First-principles data

Mn<sub>2</sub>(PO<sub>4</sub>)Cl (space group Pna2<sub>1</sub>) / r²SCAN+U / shear modulus: 28.6 GPa / Young's modulus: 76.5 GPa / Poisson ratio: 0.34 / density: 3.51 g/cm³ / hydrostatic bulk modulus: 77.4 GPa / universal anisotropy index: 0.16
Ba<sub>2</sub>TaNb<sub>4</sub>O<sub>9</sub> (space group P4/mmm) / DFT (r2SCAN) / nearest neighbours (Ta–O): 1.95 Å / nearest neighbours (Nb–O): 2.09 Å / nearest neighbours (Ba–O): 2.83 Å
LiBaNpSe<sub>3</sub> (space group Cmcm) / r²SCAN+rVV10 shifted to the HSE06 gap / refractive index at long wavelengths: 2.44 / electronic permittivity: 5.97 / refractive index at 589 nm: 2.67 / birefringence at long wavelengths: 0.135 / birefringence at 589 nm: 0.227 / onset of direct absorption at 1 per μm: 1.73 eV
Sc<sub>3</sub>Au<sub>4</sub>Zn<sub>2</sub> (space group Amm2) / DFT (r2SCAN) / volume: 18 Å³ per atom
SrAcAl<sub>3</sub>O<sub>7</sub> (space group Cmm2) / DFT (r2SCAN) / electrons per atom (filled shells, O 2p): 5.2 / band centre from the valence band top (filled shells, O 2p): -1.78 eV
ScNi6Ga6 (space group Immm) / DFT (r2SCAN) / mean Bader charge (Sc): 1.58 e / mean Bader charge (Ni): -0.38 e / mean Bader charge (Ga): 0.12 e
Cu<sub>3</sub>V<sub>2</sub>O<sub>8</sub> (space group P2<sub>1</sub>/c) / DFT (r2SCAN) / bulk modulus: 80 GPa [experiment: Cu3V2O8 (P-1): bulk modulus = 52 GPa (high-pressure synchrotron X-ray diffraction)]
MgZnCo<sub>4</sub>S<sub>8</sub> (space group F-43m) / r²SCAN shifted to the HSE06 gap / direct absorption at 589 nm: 0.00 per μm / efficiency of an ideal solar cell 0.5 μm thick by direct absorption: 6.8 %
YCoRuSi2 (space group I-4m2) / DFT (r2SCAN) / field gradient Vzz (Y): -5.61 ×10²¹ V/m² / field gradient's asymmetry (Y): 0.00 / field gradient Vzz (Co): -0.75 ×10²¹ V/m² / field gradient's asymmetry (Co): 0.00 / quadrupole coupling size (Co): 7.62 MHz / highest NQR line (Co): 1.63 MHz
Rb<sub>4</sub>ScPa<sub>3</sub>Te<sub>8</sub> (space group R-3m) / r²SCAN+rVV10 / energy above hull: 11 meV/atom / cohesive energy: 4.23 eV/atom / density: 6.01 g/cm³ / formation energy with spin-orbit coupling: -1.212 eV/atom
U<sub>3</sub>MnSb<sub>5</sub> (space group P6<sub>3</sub>/mcm) / DFT (r2SCAN) / magnetisation: 0.60 T / spin polarisation at Fermi level: 62 %
Rb<sub>2</sub>SeI<sub>2</sub>Br<sub>4</sub> (space group I4/m) / hybrid DFT (HSE06) / calculated least direct gap: 2.22 eV / calculated band gap with spin-orbit coupling: 1.77 eV / calculated least direct gap with spin-orbit coupling: 2.00 eV